formula  space group  case  observed  functional  remark  result
TaMnB$_2$  Amm2  under biaxial strain of -0.75% in the (010) plane  -  vdW-DF-C09  -  net spin moment 0.39 Bohr magnetons per atom
Pt6AgIn  P4/mmm  +2% biaxial strain in the (110) plane, other dimensions held  -  DFT-PBEsol  -  N(E) within ~0.2 eV of E$_F$ 0.933 states/eV per atom; energy relative to the unstrained structure 18.29 meV atom⁻¹; average in-plane stress (tensile positive) 9.025 GPa
TaNbS$_2$Se$_2$  P3m1  -  -  PBE+D3(BJ)  -  atomic volume 20.1 A^3/atom
MgZn$_4$O$_5$  I$\bar{4}$  -  Zn0.8Mg0.2O (alloy, Fm-3m): smallest direct gap = 4.73 eV (film, abstract says band gap)  DFT-PBEsol  -  theoretical lowest direct band-gap energy E$_{dir}$ 1.104 eV
HfZr3Se8  P-43m  -  -  PET-OMAD-S (machine-learned potential)  -  atomic volume 23.3 A^3/atom
Sr4RhTaO8  C2/m  -  -  DFT-r2SCAN  -  theoretical E$_g$ 0.66 eV
GeSi$_3$  P3m1  -  -  PBE0  -  theoretical lowest direct band-gap energy E$_{dir}$ 1.961 eV
Hf$_3$Zr$_3$Al$_6$C$_{10}$  P$\bar{3}$m1  [0001] axis strained uniaxially by -3%  -  PBE+rVV10L  -  N(E) within ~0.4 eV of E$_F$ 0.093 states/eV per atom
HfTiO$_4$  P2$_1$  [001] axis strained uniaxially by +3%  -  DFT-r2SCAN  -  theoretical lowest direct band-gap energy E$_{dir}$ 3.047 eV
FeCoPtNi  Pmmm  [010] axis strained uniaxially by -1.5%  -  RPBE  doubtful  mean carrier speed at the Fermi energy 3.822 10⁵ m/s
FeCoNi$_2$  Pmma  +1.6% biaxial strain in (001), no Poisson relaxation  -  DFT-PBE  -  net spin moment 1.38 Bohr magnetons per atom
TlNaF$_2$  R$\bar{3}$m  -  -  PBE0@PBE  -  theoretical lowest direct band-gap energy E$_{dir}$ 4.428 eV
CuZnS$_2$  P$\bar{4}$m2  -  -  DFT-PBE  -  atomic volume 19.0 A^3/atom
MnP2O7  P63/m  spins ferromagnetic  -  DFT-PBEsol  -  net spin moment 0.30 Bohr magnetons per atom
BeZnSnGeP4  I-4  +0.75% shear strain between [001] and [110]  -  DFT (LDA)  -  m$_e$* 0.42 m₀
CdO  P4$_2$/mnm  -  CdO (halite, Fm-3m): bulk modulus = 148 GPa (static compression)  MACE-MPA-0+D3(BJ) (machine-learned potential)  -  bulk elastic modulus 84 GPa